First-principles data

SevenNet-0 (machine-learned potential) run on PbFCl-type samarium oxychloride finished: V/N = 18.3 Å³ per atom [observed: volume = 17.76 Å³/atom (diffraction)]
DFT-PBEsol run on rhombohedral PbSiGe2 [R3m], neutral Ge vacancy (VGe) (next to 3 Pb and 1 Si), 28-atom host supercell finished: mean radial shift ⟨Δr⟩ of the defect's first neighbours (negative if inward) = -0.443 Å, maximum atomic displacement in the host lattice = 0.521 Å
DFT-PBEsol run on titanium nitride (TiN) finished: heat of formation = -1.96 eV atom⁻¹ [observed: formation enthalpy = -336.4 kJ/mol (cubic, 298 K)]
PBE+D3(BJ) run on ZrTe2 [P-3m1], sheet, 5 layers finished: average nearest-neighbor distance = 2.889 Å, thickness t measured between outermost atomic centres = 29.89 Å, average spacing between neighboring layers = 6.557 Å
r2SCANh run on MgZnF4 [P-421m] finished: calculated Eg = 6.57 eV
HSEsol run on monoclinic Bi3SbSeTe5 [Cm], two-dimensional crystal, 1-layer slab (remark: doubtful) finished: electron affinity = 4.61 eV
DFT-PBEsol run on hexagonal vanadium disilicide, (0001) facet, film 12.6 angstroms in thickness finished: density of states within about 0.2 eV of the Fermi energy = 0.637 states/eV per atom, spin polarization near EF = -4.71 %, largest local magnetic moment (spin contribution) = 0.826 μB
hybrid DFT (HSE06) run on triclinic ordered Si0.5Ge0.5 [P1], substitutional Mn impurity at the Si site (MnSi) (site 5 of 5), 1 out of 15 finished: calculated gap between the highest occupied and lowest unoccupied levels = 0.000 eV, total spin magnetic moment of the cell = 3 μB, largest local magnetic moment (spin contribution) = 3.962 μB